First-principles data

| crystal | symmetry | system | theory | remark | highest phonon wavenumber at q = 0 (without LO–TO splitting) [cm-1] | measured |
|---|---|---|---|---|---|---|
| AgInTe2 | I-42d | +1.5% uniaxial strain along [110] | DFT-PBEsol | without LO-TO splitting | 163 | unstrained AgInTe2 (I-42d): highest zone-centre phonon 168 cm⁻¹ (far-infrared reflectivity) |
| ordered Sr$_{0.75}$Ca$_{0.25}$F$_{2}$ | #139 | - | DFT-HSE06 | without LO-TO splitting | 362 | - |
| SrAsPN$_{4}$ | #9 | on the lattice of CaAsPN4 | DFT-PBEsol | without LO-TO splitting | 1056 | - |
| Zn2InNO2 | Cmc21 | - | PBE0 | without LO-TO splitting | 606 | - |
| Lu$_{2}$InSn$_{3}$O$_{6}$ | #12 | -3% biaxial strain in the (010) plane | DFT-r2SCAN | without LO-TO splitting | 599 | - |
| Si2Te | Cmcm | at 8 GPa | r2SCAN+rVV10 | without LO-TO splitting | 544 | - |
| ZrTe$_{2}$ | #166 | +1% biaxial strain in the (0001) plane | DFT (LDA) | without LO-TO splitting | 215 | - |
| CsAuMgTe$_{2}$ | #67 | +3% biaxial strain in the (010) plane, other dimensions held | DFT-r2SCAN | without LO-TO splitting | 273 | - |
| SrSnN$_{2}$ | #122 | - | DFT-r2SCAN | without LO-TO splitting | 675 | - |
| Ta$_{2}$Nb$_{2}$MoP$_{5}$ | #187 | - | PET-OMat-S (machine-learned potential) | without LO-TO splitting | 416 | - |
| Na3VH6 | R-3 | - | PET-OMat-S (machine-learned potential) | without LO-TO splitting | 1544 | - |
| Al2In2PAsSb2 | Fmm2 | - | HSEsol | without LO-TO splitting | 376 | - |
| MgLaAgP$_{2}$ | #156 | on the lattice of MgLaAuP2 | DFT-PBEsol | without LO-TO splitting | 320 | - |
| Rh$_{3}$In$_{4}$ | #166 | - | MACE-MPA-0 (machine-learned potential) | without LO-TO splitting | 175 | - |
| Be$_{3}$Zn$_{3}$S$_{2}$Se$_{4}$ | #8 | - | SevenNet-l3i5 (machine-learned potential) | without LO-TO splitting | 565 | - |
| SnSi6C | P3m1 | at 15 GPa | DFT-r2SCAN | without LO-TO splitting | 648 | - |